First-principles data

Within mBEEF, SnZnCdSe₄ (I-4) (biaxially strained by +1% in the (001) plane) is found to have a V/N of 28.8 Å3/atom.
YCuS2 (Cm) was studied in PET-MAD-S 1.6 (machine-learned potential), where its V/N equals 20.3 Å3/atom. When YCuS2 (Pnma) is measured, the volume is 21.06 Å³/atom (diffraction).